1. MgSc3O (space group Pm-3m), +4.5% shear, axes [110] and [001]: revTPSS computed band gap E_g 0.00 eV
2. fluorite-type PtSn2: DFT-PBEsol volume per atom 22.4 Å³ per atom; vs experiment: volume = 22.25 Å³/atom (diffraction)
3. InAlO3 (space group R-3): PET-OMat-S (machine-learned potential) elastic constant C44 81.61 GPa, isotropic Poisson ratio (VRH) 0.287, v_L (polycrystal) 7.240 km s⁻¹, speed of sound (shear waves, polycrystal) 3.956 km s⁻¹, Debye temperature from elastic constants 592.7 K
4. PdAgZn2 (space group Fm-3m): N12 lowest q = 0 optical phonon frequency ν_opt (minus sign if imaginary) 119.3 cm^-1